Computed values

Calculations on NbWSSe3 (space group P3m1) (at 8 GPa) with rVV10 yield a lowest optical-branch frequency at the BZ center (negative for an imaginary mode) of 35.53 1/cm.

Calculations on hexagonal gadolinia (-3.6% biaxial strain in (10-10), no Poisson relaxation) with HISS yield a net spin moment of 2.8 μB per atom.

With DFT (PBEsol), we obtain for ordered Mg0.4Cd0.6S (space group R-3m) (remark: without LO-TO splitting) a highest optical phonon frequency at Γ of 354 1/cm.

With rigid-ion Morse (force field), we obtain for strontium zinc oxide (SrZnO2) (space group R-3m) (remark: doubtful: it relaxed to a cell whose proportions differ from the given one's by over 8%; without LO-TO splitting) a highest optical phonon frequency at Γ of 793 1/cm.

With PET-MAD-S 1.6 (machine-learned potential), we obtain for Rb4SiCN4 (space group C2/m) (remark: without LO-TO splitting) a highest optical phonon frequency at Γ of 1929 1/cm.

With DFT (PBEsol), we obtain for BaSrPdAl (space group R3m) a theoretical Eg of 0.0 eV.

With PET-OMAD-S (machine-learned potential), we obtain for NaAlSi (space group P4/nmm) an average volume per atom of 21 Å³ per atom. Measurements on it find a volume of 21.03 Å³/atom (diffraction).

Calculations on Sc2ZrGaC (space group P4/mmm) with r²SCAN-L yield an average volume per atom of 18 Å³ per atom.

Calculations on orthorhombic indium monosulfide with HSE06 hybrid DFT yield a theoretical Eg of 1.6 eV. Experimentally, it has a band gap of 1.9 eV (single crystal, 300 K, optical measurements).

Calculations on TaNbAs4 (space group P1) with SevenNet-0 (machine-learned potential) yield an average volume per atom of 18 Å³ per atom.

With AM05+U+SOC, we obtain for Rb2MnCl4Br2 (space group I4/mmm) a largest single-site spin moment (m_max) of 3.513 μB and a maximum absolute local orbital moment of 0.003 μB.

With PET-OMAD-S (machine-learned potential), we obtain for BaCu2InS4 (space group I-42m) an average volume per atom of 22 Å³ per atom.